Relaxed structures from a DFT study of interstitial Mo in BAs (F-43m); neutral

They can include metastable forms, forms that only their symmetry keeps from distorting, and reference structures, such as a clean host or a free molecule. Many lattices were held, and may come from another functional.

A supercell with the defect (32 As, 32 B and 1 Mo atoms), relaxed in r2SCAN:
65
Lattice="0 9.573 0 -9.573 0 0 0 0 9.573" pbc="T T T"
B -7.137 2.436 0.041
B -2.429 2.417 0.021
B -0.025 4.82 0.021
B -7.156 7.145 0.021
B -4.753 9.548 0.021
B -0.045 9.529 0.041
As -3.591 1.196 1.214
As -5.969 3.605 1.209
As -1.201 3.593 1.197
As -8.377 5.983 1.214
As -3.591 5.983 1.192
As -5.981 8.372 1.197
As -1.213 8.36 1.21
As -8.377 1.196 1.351
B -2.399 0.004 2.395
B -4.783 2.389 2.395
B -0.025 2.417 2.425
B -7.185 4.791 2.395
B -2.395 4.787 2.391
B -9.57 7.175 2.395
B -4.787 7.179 2.391
B -7.156 9.548 2.425
As -5.964 1.196 3.587
As -1.218 1.196 3.587
As -8.377 3.609 3.587
As -3.591 3.588 3.587
As -5.985 5.983 3.587
As -1.197 5.983 3.587
As -8.377 8.356 3.587
As -3.591 8.377 3.587
B -7.156 2.417 4.749
B -0.025 9.548 4.749
B -4.783 0.004 4.779
B -2.399 2.389 4.779
B -9.57 4.791 4.779
B -4.787 4.787 4.783
B -7.185 7.175 4.779
B -2.395 7.179 4.783
As -8.377 1.196 5.823
As -3.591 1.196 5.96
As -5.981 3.593 5.977
As -1.213 3.605 5.965
As -8.377 5.983 5.96
As -3.591 5.983 5.981
As -5.968 8.36 5.965
As -1.201 8.373 5.977
B -0.044 2.437 7.133
B -7.137 9.529 7.133
B -4.753 2.417 7.153
B -7.156 4.82 7.153
B -2.399 4.791 7.181
B -0.025 7.145 7.153
B -4.783 7.175 7.181
B -2.429 9.548 7.153
Mo -8.377 1.196 8.373
As -5.827 1.196 8.374
As -1.354 1.196 8.374
As -3.591 3.609 8.374
As -8.377 3.747 8.373
As -5.964 5.983 8.373
As -1.218 5.983 8.374
As -8.378 8.219 8.374
As -3.591 8.356 8.374
B -4.783 4.791 9.566
B -2.399 7.175 9.566

A supercell with the defect (108 As, 108 B and 1 Mo atoms), relaxed in r2SCAN:
217
Lattice="0 14.3596 0 -14.3596 0 0 0 0 14.3596" pbc="T T T"
B -4.788 0 0
B -11.921 2.438 0.049
B -7.178 2.393 0
B -2.436 2.423 0.028
B -4.797 4.798 0.002
B -0.03 4.829 0.03
B -11.966 7.182 0
B -7.176 7.184 0
B -2.404 7.191 0.002
B -9.561 9.562 0.002
B -4.789 9.571 -0.001
B 0 9.572 0
B -11.937 11.924 0.028
B -7.168 11.956 0.002
B -9.531 14.329 0.03
B -0.042 14.318 0.041
As -8.359 1.192 1.213
As -3.607 1.201 1.212
As -10.75 3.61 1.215
As -5.986 3.593 1.2
As -1.204 3.596 1.204
As -13.168 6 1.213
As -8.371 5.989 1.197
As -3.594 5.987 1.199
As -10.767 8.373 1.2
As -5.983 8.377 1.198
As -1.2 8.379 1.2
As -13.159 10.753 1.212
As -8.372 10.765 1.199
As -3.594 10.765 1.197
As -1.213 13.146 1.213
As -10.764 13.156 1.204
As -5.98 13.16 1.2
As -13.16 1.2 1.362
B -2.403 0.006 2.402
B -9.562 2.389 2.403
B -4.797 2.396 2.404
B -0.028 2.423 2.436
B -11.971 4.797 2.403
B -7.18 4.788 2.394
B -2.398 4.791 2.397
B -9.571 7.179 2.394
B -4.788 7.182 2.395
B -0.002 7.191 2.404
B -11.964 9.562 2.404
B -7.178 9.572 2.395
B -2.394 9.574 2.394
B -14.353 11.957 2.402
B -9.568 11.962 2.397
B -4.785 11.966 2.394
B -11.937 14.331 2.436
B -7.168 14.358 2.404
As -10.753 1.192 3.608
As -5.983 1.196 3.599
As -1.212 1.201 3.607
As -13.167 3.607 3.608
As -8.372 3.59 3.595
As -3.594 3.592 3.594
As -10.769 5.988 3.595
As -5.984 5.984 3.591
As -1.199 5.987 3.594
As -13.163 8.376 3.599
As -8.375 8.376 3.591
As -3.591 8.377 3.591
As -10.768 10.765 3.594
As -5.982 10.769 3.591
As -1.197 10.765 3.594
As -13.159 13.147 3.607
As -8.372 13.161 3.594
As -3.594 13.163 3.594
B -4.789 0 4.789
B 0 0 4.788
B -11.966 2.394 4.788
B -7.176 2.394 4.789
B -2.404 2.396 4.797
B -9.572 4.788 4.786
B -4.788 4.789 4.788
B -0.002 4.798 4.797
B -11.966 7.183 4.789
B -7.179 7.18 4.787
B -2.395 7.182 4.788
B -9.57 9.572 4.788
B -4.786 9.573 4.786
B 0 9.571 4.789
B -11.964 11.956 4.797
B -7.178 11.965 4.788
B -2.394 11.966 4.785
B -9.561 14.358 4.797
As -13.163 1.196 5.983
As -8.368 1.196 5.984
As -3.599 1.196 5.983
As -10.767 3.592 5.981
As -5.984 3.591 5.983
As -1.2 3.593 5.986
As -13.163 5.992 5.984
As -8.375 5.984 5.983
As -3.591 5.984 5.984
As -10.768 8.376 5.983
As -5.983 8.376 5.983
As -1.198 8.377 5.983
As -13.163 10.761 5.983
As -8.375 10.768 5.984
As -3.591 10.769 5.982
As -10.767 13.16 5.986
As -5.983 13.161 5.983
As -1.2 13.16 5.98
B -11.966 0 7.178
B -7.176 0 7.176
B -9.563 2.395 7.169
B -4.79 2.394 7.176
B 0 2.393 7.178
B -11.964 4.797 7.169
B -7.178 4.789 7.178
B -2.394 4.788 7.18
B -9.571 7.181 7.178
B -4.787 7.18 7.179
B 0 7.184 7.176
B -11.966 9.57 7.176
B -7.179 9.573 7.179
B -2.395 9.572 7.178
B -9.571 11.965 7.18
B -4.788 11.965 7.178
B -0.002 11.956 7.168
B -2.404 14.358 7.168
As -10.755 1.2 8.36
As -5.984 1.196 8.368
As -1.214 1.192 8.359
As -13.16 3.605 8.36
As -8.373 3.591 8.373
As -3.595 3.59 8.372
As -10.768 5.986 8.373
As -5.983 5.984 8.375
As -1.197 5.989 8.371
As -13.163 8.376 8.368
As -8.375 8.377 8.375
As -3.591 8.376 8.375
As -10.769 10.764 8.372
As -5.984 10.768 8.375
As -1.199 10.765 8.372
As -13.168 13.146 8.359
As -8.371 13.162 8.371
As -3.594 13.161 8.372
B -11.939 2.42 9.533
B -0.03 14.329 9.531
B -9.562 0.005 9.562
B -7.169 2.395 9.563
B -2.403 2.389 9.562
B -14.355 4.798 9.562
B -9.57 4.79 9.57
B -4.786 4.788 9.571
B -11.964 7.19 9.563
B -7.178 7.181 9.571
B -2.394 7.179 9.571
B -9.572 9.574 9.571
B -4.788 9.572 9.57
B -0.002 9.562 9.561
B -11.971 11.956 9.562
B -7.18 11.965 9.571
B -2.398 11.962 9.568
B -4.797 14.358 9.561
As -13.168 1.192 10.608
As -1.215 3.61 10.75
As -10.75 13.144 10.75
As -8.36 1.2 10.755
As -3.608 1.192 10.753
As -10.765 3.594 10.765
As -5.981 3.592 10.767
As -13.16 5.999 10.755
As -8.373 5.987 10.768
As -3.595 5.988 10.769
As -10.767 8.379 10.767
As -5.984 8.376 10.768
As -1.2 8.373 10.767
As -13.167 10.752 10.753
As -8.372 10.764 10.769
As -3.594 10.765 10.768
As -5.986 13.16 10.767
As -1.204 13.156 10.763
B -9.533 2.42 11.939
B -0.049 2.438 11.921
B -11.94 4.827 11.939
B -0.028 11.924 11.936
B -11.921 14.311 11.921
B -2.436 14.331 11.936
B -7.178 0 11.966
B -4.788 2.394 11.966
B -7.169 4.797 11.964
B -2.403 4.797 11.971
B -9.563 7.19 11.964
B -4.79 7.183 11.966
B 0 7.182 11.966
B -11.966 9.571 11.966
B -7.176 9.57 11.966
B -2.404 9.562 11.964
B -9.562 11.956 11.971
B -4.797 11.956 11.964
Mo -13.168 1.192 13.168
As -10.608 1.192 13.168
As -5.983 1.196 13.163
As -1.362 1.2 13.16
As -8.36 3.605 13.16
As -3.608 3.607 13.167
As -13.168 3.752 13.168
As -10.755 5.999 13.16
As -5.984 5.992 13.163
As -1.214 6 13.168
As -13.163 8.376 13.163
As -8.368 8.376 13.163
As -3.599 8.376 13.163
As -10.753 10.752 13.167
As -5.983 10.761 13.163
As -1.212 10.753 13.159
As -13.16 12.997 13.16
As -8.359 13.146 13.168
As -3.607 13.147 13.159
B -9.562 4.798 14.355
B -2.403 11.957 14.353

A supercell with the defect (32 As, 32 B and 1 Mo atoms), relaxed in HSE06 with r2SCAN's correction to the forces for the k-mesh:
65
Lattice="0 9.5368 0 -9.5368 0 0 0 0 9.5368" pbc="T T T"
B -7.108 2.429 0.041
B -2.417 2.409 0.023
B -0.024 4.803 0.023
B -7.128 7.119 0.023
B -4.733 9.513 0.023
B -0.043 9.494 0.043
As -3.577 1.191 1.212
As -5.945 3.592 1.21
As -1.195 3.578 1.195
As -8.345 5.959 1.212
As -3.578 5.959 1.192
As -5.959 8.341 1.195
As -1.211 8.326 1.211
As -8.345 1.192 1.346
B -2.388 0.005 2.388
B -4.763 2.381 2.388
B -0.023 2.409 2.417
B -7.156 4.774 2.388
B -2.384 4.769 2.383
B -9.532 7.149 2.388
B -4.767 7.153 2.383
B -7.128 9.514 2.417
As -5.942 1.191 3.577
As -1.213 1.191 3.577
As -8.346 3.595 3.577
As -3.578 3.574 3.577
As -5.963 5.959 3.577
As -1.192 5.959 3.577
As -8.345 8.324 3.577
As -3.578 8.345 3.577
B -7.128 2.409 4.734
B -0.023 9.513 4.733
B -4.763 0.004 4.763
B -2.388 2.381 4.763
B -9.532 4.774 4.763
B -4.767 4.77 4.767
B -7.156 7.148 4.763
B -2.384 7.153 4.767
As -8.345 1.191 5.808
As -3.578 1.191 5.942
As -1.21 3.592 5.945
As -8.346 5.959 5.942
As -5.945 8.327 5.945
As -5.959 3.578 5.959
As -3.578 5.959 5.962
As -1.195 8.342 5.959
B -4.734 2.409 7.127
B -0.041 2.43 7.108
B -7.128 4.803 7.127
B -0.023 7.119 7.127
B -7.108 9.496 7.107
B -2.417 9.514 7.127
B -2.388 4.774 7.155
B -4.763 7.148 7.155
Mo -8.345 1.192 8.345
As -5.808 1.191 8.346
As -1.346 1.191 8.345
As -3.578 3.594 8.345
As -8.346 3.728 8.345
As -5.942 5.959 8.345
As -1.213 5.959 8.345
As -8.345 8.191 8.345
As -3.577 8.324 8.345
B -4.763 4.774 9.532
B -2.388 7.149 9.532

A supercell with the defect (32 As, 32 B and 1 Mo atoms), relaxed in PBEsol with r2SCAN's correction to the forces for the k-mesh:
65
Lattice="0 9.5552 0 -9.5552 0 0 0 0 9.5552" pbc="T T T"
B -7.121 2.434 0.046
B -2.422 2.415 0.024
B -0.026 4.812 0.025
B -7.14 7.133 0.024
B -4.743 9.53 0.025
B -0.041 9.515 0.041
As -3.584 1.193 1.215
As -5.955 3.6 1.21
As -1.2 3.586 1.2
As -8.362 5.971 1.215
As -3.583 5.972 1.194
As -1.211 8.345 1.21
As -5.97 8.355 1.199
As -8.358 1.197 1.351
B -2.392 0.005 2.392
B -4.772 2.387 2.392
B -0.025 2.415 2.422
B -7.169 4.783 2.392
B -2.389 4.779 2.389
B -9.55 7.163 2.392
B -4.776 7.166 2.389
B -7.14 9.53 2.422
As -5.953 1.193 3.584
As -1.215 1.193 3.584
As -8.362 3.602 3.584
As -3.585 3.582 3.584
As -5.974 5.97 3.584
As -1.195 5.972 3.583
As -8.362 8.34 3.584
As -3.583 8.361 3.583
B -7.142 2.413 4.744
B -0.025 9.53 4.743
B -4.771 0.005 4.771
B -2.392 2.387 4.772
B -9.55 4.784 4.771
B -4.777 4.778 4.777
B -7.169 7.163 4.772
B -2.389 7.166 4.776
As -8.364 1.191 5.82
As -3.584 1.193 5.953
As -5.971 3.584 5.971
As -1.21 3.6 5.955
As -8.362 5.971 5.953
As -3.585 5.971 5.973
As -5.955 8.345 5.955
As -1.2 8.356 5.97
B -4.744 2.413 7.142
B -0.046 2.434 7.121
B -7.142 4.811 7.142
B -0.025 7.133 7.14
B -7.121 9.509 7.121
B -2.422 9.531 7.14
B -2.392 4.783 7.168
B -4.772 7.163 7.168
Mo -8.363 1.193 8.363
As -5.82 1.191 8.365
As -1.351 1.197 8.358
As -3.584 3.602 8.361
As -8.365 3.735 8.364
As -5.953 5.971 8.361
As -1.215 5.971 8.362
As -8.358 8.204 8.358
As -3.584 8.34 8.362
B -4.771 4.784 9.549
B -2.392 7.163 9.55
